DFT results

In experiments on BaSi2O5 (Pnma), the volume is 15.05 Å³/atom (diffraction). At the r²SCAN level, BaSi₂O₅ (Pmn2₁) shows a volume per atom of 15.2 Å^3/atom. According to optB86b-vdW, ZrSi₂S₆ (C222) has a volume per atom of 25.3 Å^3/atom. According to r²SCAN+U, MgFe₃B₈O₁₆ (P2) has a volume per atom of 8.1 Å^3/atom. At the r²SCAN level, Li₂Mg₅Ni₃O₁₀ (P1) shows a volume per atom of 8.9 Å^3/atom.